DFT results

K2ScRuO6 (Fm-3m) by r2SCAN+rVV10 → density of states within about 0.2 eV of the Fermi level 0.379 states/eV per atom
ordered Zn₀.₅Cd₀.₂₅Hg₀.₂₅S₀.₇₅Se₀.₂₅ (Pm, No. 6), ε_biax = +2.4% in the (001) plane by hybrid DFT (HSE06) → theoretical band gap 1.49 eV
BaYAgS₃ (Cmcm, No. 63) by PET-OMAD-S (machine-learned potential) → formation energy -1.70 eV/atom
Sc₂ZrN₂ (R3̄m, No. 166) by DFT (LDA) → formation energy -1.86 eV/atom
SrTiIrGa (F4̄3m, No. 216) by hybrid DFT (HSE06) → formation energy -0.17 eV/atom
PbO (Pnma), at 2 GPa by r2SCAN+rVV10 → volume 17.7 Å³/atom; vs experiment: PbO (P4/nmm) at ambient pressure: volume = 19.65 Å³/atom (30 K, diffraction)
vanadium monosulfide (VS) (P6̄m2, No. 187) by DFT (r2SCAN) → volume 13.1 Å³/atom; vs experiment: VS (P63/mmc): volume = 14.21 Å³/atom (diffraction)
TlCu2InCl6 (R-3) by DFT-PBEsol → theoretical smallest direct gap 1.198 eV
ZrCuGa (P6̄m2, No. 187) by SevenNet-0 (machine-learned potential) (remark: doubtful: it relaxed to a cell whose proportions differ from the given one's by over 8%) → elastic constant C44 44.10 GPa, Poisson's ratio (Hill average) 0.366, longitudinal speed of sound in a polycrystal 4.794 km/s, transverse speed of sound in a polycrystal 2.205 km/s, elastic Debye temperature 289.5 K
Mn4Co3Ni (P4/mmm) by LDA (VWN) → net magnetic moment 2.07 μB/atom
Ti6O (Cmmm) by DFT (r2SCAN) → phonon-limited resistivity at 300 K 44.0 μΩ cm
ordered Mg₀.₇₅Zn₀.₂₅O (P3m1, No. 156), +1.5% (0001) biaxial strain, out-of-plane dimension fixed by PBE0 → theoretical band gap 4.46 eV
ZnAlAsS (R3m, No. 160) by PET-OMat-S (machine-learned potential) → volume 22.0 Å³/atom
Zn2STe (R3m), +3.6% shear strain between [0001] and [1-100] by PET-OMat-S (machine-learned potential) → energy relative to the unstrained cell 2.178 meV/atom, shear stress 0.800 GPa
gamma-indium monoselenide (R3m, No. 160) by rev-vdW-DF2 → volume 29.9 Å³/atom
MoGa₃ (Pm3̄m, No. 221) by PET-OMat-S (machine-learned potential) → volume 15.7 Å³/atom